How well do first-principles methods describe BiCuOTe (P4/nmm)?

### Band gap
| source | value | notes |
|---|---|---|
| TASK | 0.38 eV | calculated |
| PBE+D3 | 0.00 eV | calculated |
| HSEsol+SOC | 0.24 eV | calculated |
| DFT (PBEsol) | 0.00 eV | calculated |
| r2SCAN+rVV10 | 0.09 eV | calculated |
| r2SCANh | 0.55 eV | calculated |
| DFT (r2SCAN) | 0.06 eV | calculated |
| PBE+rVV10L | 0.00 eV | calculated |
| hybrid DFT (HSE06) | 0.47 eV | calculated |
| HSE06 with spin-orbit coupling | 0.19 eV | calculated |
| DFT (PBE) | 0.00 eV | calculated |
| v2-sregTM | 0.00 eV | calculated |
| DFT-LDA | 0.00 eV | calculated |
| optB88-vdW | 0.00 eV | calculated |
| experiment | 0.4 eV | optical measurement |

### Lattice constant a
| source | value | notes |
|---|---|---|
| DFT (PBE) | 4.061 Å | calculated |
| DFT-LDA | 3.969 Å | calculated |
| DFT (r2SCAN) | 4.03 Å | calculated |
| DFT (PBEsol) | 4 Å | calculated |
| experiment | 4.039 Å | 293 K, neutron powder diffraction |
| experiment | 4.041 Å | - |

### Lattice constant c
| source | value | notes |
|---|---|---|
| DFT-LDA | 9.44 Å | calculated |
| DFT (PBE) | 9.729 Å | calculated |
| DFT (PBEsol) | 9.518 Å | calculated |
| DFT (r2SCAN) | 9.641 Å | calculated |
| experiment | 9.52 Å | powder |